DFT results

| Crystal | Space group | Theory | Result | experimental value |
|---|---|---|---|---|
| BaMnCO3F2 | #176 | r²SCAN+U shifted to the HSE06 gap | zero-frequency electronic refractive index 1.66; high-frequency dielectric constant ε∞ 2.76; n(589 nm) 1.68; optical anisotropy Δn in the long-wavelength limit 0.097; optical anisotropy Δn (589 nm) 0.102; V-number 65 | - |
| Ni5Ge | #12 | DFT-r2SCAN | volume magnetization μ0M 0.33 T; spin polarization at EF -55 % | - |
| orthorhombic InAgS2 | - | DFT-HSE06 | computed Eg 1.61 eV | band gap = 1.94 eV (powder, diffuse reflectance) |
| TlYS2 | R-3m | r²SCAN+rVV10 | me* (DOS) 2.2 mₑ; CB effective density of states at room temperature 8.2e+19 cm⁻³; splitting between the lowest and second-lowest conduction bands 0.11 eV; effective mass of holes 0.37 mₑ; hole density-of-states effective mass 0.41 mₑ; effective valence band density of states (300 K) 6.5e+18 cm⁻³ | - |